Computed values

compound, space group, case, method, remark, result, experiment
tetragonal HfTiAg₃, No. 99, -, SCAN+rVV10, doubtful: it includes the strain energy of another functional's geometry, ΔHf -0.06 eV/atom, -
cubic Ba₂MgMoO₆, No. 225, -, HSE06+BSE, -, Eb (lowest direct exciton) 1.121 eV, -
tetragonal Co₄Ga, No. 87, no spin, PBEsol, -, density of states N(E) averaged over approximately EF ± 0.4 eV 1.706 states/eV per atom; E − E(FM start) 62.92 meV per Co atom, -
cubic CsGaCl₃, No. 225, -, PBEsol, -, frequency of the lowest Γ-point optical mode (negative values denote imaginary frequencies) 46.89 cm⁻¹, -
orthorhombic InRuGa, No. 63, -, optB88-vdW, -, density of states N(E) averaged over approximately EF ± 0.2 eV 0.401 states/eV per atom, -
SrTa2O6, P-31m, -, HSE06, -, volume 14.5 Å3/atom, SrTa2O6 (Pnma): volume 13.12 Å³/atom (diffraction)
rock salt SrO, No. 225, +3% biaxial strain in the (110) plane, r2SCAN, -, me* 0.52 m0, "unstrained SrO (Fm-3m): electron mass 0.77 m_e (polaron, Hall mobility)"
trigonal InB₇P₆As₂, No. 156, +0.8% biaxial strain in the (0001) plane, r2SCAN+D3(BJ), -, a-axis length 3.202 Å; lattice parameter c 24.79 Å; calculated density 3.971 g/cm³; average distance from each atom to its closest neighbor 2.021 Å; min. P–1NN distance 1.946 Å; first-shell P bond distance (max.) 1.979 Å, -
monoclinic TiZrVTe₆, No. 8, -, rVV10, -, total magnetic moment per atom 0.19 μB per atom, -
Nb6MnMg, Pm-3, -2.4% uniaxial strain along [111], OFR2, "doubtful: the average over energy may be far from the value at the Fermi level itself, and can even change the other way", density of states N(E) averaged over approximately EF ± 0.2 eV 0.738 states/eV per atom, -
cubic KTaO₃, -, +1% biaxial strain in the (110) plane, MACE-MPA-0 (machine-learned potential), -, volume 13.3 Å3/atom, "unstrained KTaO3 (Pm-3m): volume 12.69 Å³/atom (298 K, diffraction)"
Sr2PdLi, P4/mmm, -, HSE06, -, volume 31.7 Å3/atom, -
rhombohedral KTlC₂O₆, No. 148, -, HSE06+BSE, -, median optical transition energy 7.473 eV, -
TiAu2Al, P4/mmm, -, r2SCAN, -, frequency of the lowest Γ-point optical mode (negative values denote imaginary frequencies) 61.26 cm⁻¹, -
CaZnGe, P63/mmc, -, BEEF-vdW, -, density of states N(E) averaged over approximately EF ± 0.2 eV 0.189 states/eV per atom, -
rhombohedral CaTcF₆, No. 148, "-3% biaxial strain in the (0001) plane, other dimensions held", r2SCAN, "doubtful: the average over energy may be far from the value at the Fermi level itself, and can even change the other way", density of states N(E) averaged over approximately EF ± 0.2 eV 1.978 states/eV per atom, -
rhombohedral Ag₃CuBr₈, No. 166, -, PET-MAD-S 1.6 (machine-learned potential), -, frequency of the lowest Γ-point optical mode (negative values denote imaginary frequencies) -25.86 cm⁻¹, -
cubic ScPt₂Cd, No. 225, -, revTPSS, -, density of states N(E) averaged over approximately EF ± 0.2 eV 0.469 states/eV per atom; average Fermi velocity 7.554 10⁵ m/s, -
monoclinic Rb₄NaLiB₂P₄, No. 8, -, SevenNet-l3i5 (machine-learned potential), -, volume 29.6 Å3/atom, -
trigonal Li₂ReCl₆, No. 162, -, LDA, not the ground state, calculated band-gap energy 0.55 eV, -
orthorhombic Sr₂ZnPAs, No. 36, at 4 GPa, PET-MAD-S 1.6 (machine-learned potential), -, volume 24.3 Å3/atom, -
monoclinic Zr₂WTiTe₈, No. 12, -4.5% biaxial strain in the (100) plane, r2SCAN+rVV10, -, first-shell Zr bond distance (max.) 2.868 Å; out-of-plane strain normal to (100) 3.853 %, -
monoclinic Pd₅Au₄, No. 12, -, EAM (force field), -, volume 15.7 Å3/atom, -
CsRbIrCl4Br2, I-4m2, -, PBEsol, -, frequency of the lowest Γ-point optical mode (negative values denote imaginary frequencies) 38.91 cm⁻¹, -
orthorhombic CsTlCu₂I₄, No. 23, -, PET-MAD-S 1.6+D3(BJ) (machine-learned potential), -, bulk modulus B0 11 GPa, -
CsKTl2Pb2, P4mm, -, r2SCAN, -, "calculated density 6.877 g/cm³; average distance from each atom to its closest neighbor 3.382 Å; a-axis length 5.116 Å; lattice parameter c 9.179 Å; ⟨dNN⟩ (Tl site, 4-fold coordination) 3.189 Å", -
trigonal SnGeTe₃, No. 162, -, rMS-RPBEl, -, density of states N(E) averaged over approximately EF ± 0.2 eV 0.378 states/eV per atom, -
fergusonite LuNbO4, C2/c, +3% biaxial strain in the (001) plane, PBEsol, -, volume 12.0 Å3/atom, -
orthorhombic UPt, No. 63, +3.6% biaxial strain in the (001) plane, TM, -, density of states N(E) averaged over approximately EF ± 0.2 eV 1.829 states/eV per atom; average Fermi velocity 1.773 10⁵ m/s; DOS spin polarization near EF 37.60 %, -
Mn2IrRh2PtAl2, P-4m2, P-4m2 order with 100% unlike pairs, r2SCAN+rVV10, -, volume 13.7 Å3/atom, -
tetragonal Pt₇Co, No. 139, -, r2SCAN, not the ground state, transverse acoustic velocity vT in polycrystalline form 2.007 km/s; Debye temperature (elastic) 273.1 K, -
tetragonal Zr₂MoGe₂, No. 127, on the lattice of Ti2MoGe2, PBEsol, -, density of states N(E) averaged over approximately EF ± 0.2 eV 0.294 states/eV per atom; arithmetic mean of the Voigt and Reuss shear moduli 145.4 GPa; Young's modulus (Voigt–Reuss–Hill average) 371.9 GPa; C11 441.5 GPa; C12 211.7 GPa; C13 208.1 GPa, -